Task: estimate the HSEsol result for Ta3O8 (space group #51).
Answer: volume 13.2 Å³/atom
Experimentally, Ta3O8 (Pmma) has a volume of 13.02 Å³/atom (diffraction).

Task: estimate the DFT (LDA) result for CoCu3 (space group #139) (remark: without LO-TO splitting).
Answer: highest zone-center phonon frequency 288 cm-1

Task: estimate the DFT (r2SCAN) result for Cd4SSeTe2 (space group I-42m).
Answer: median energy of the optical transitions 5.122 eV

Q: What does DFT (LDA) give for Mo4Te7Se (space group #8) (-1.2% isotropic strain within the (100) plane) (remark: doubtful)?
A: The mean electron effective mass is 0.52 m_e.

Task: estimate the hybrid DFT (HSE06) result for NbZr2Ru4Ge2Si2 (space group Immm).
Answer: theoretical band gap 0.00 eV

Task: estimate the PET-OMat-S (machine-learned potential) result for MoFeB2 (space group Pnma).
Answer: formation energy -0.34 eV/atom

Task: estimate the optB88-vdW result for Al6N5As (space group #146) (+1% isotropic strain within the (0001) plane).
Answer: theoretical band gap 2.16 eV

Task: estimate the HISS result for TaPd2Ni (space group #139).
Answer: density of states within about 0.2 eV of the Fermi level 0.265 states/eV per atom, mean Fermi velocity 6.778 10⁵ m/s, shear modulus (Hill average) 103.8 GPa, Young's modulus (Hill average) 272.8 GPa, elastic constant C11 331.2 GPa and elastic constant C12 217.8 GPa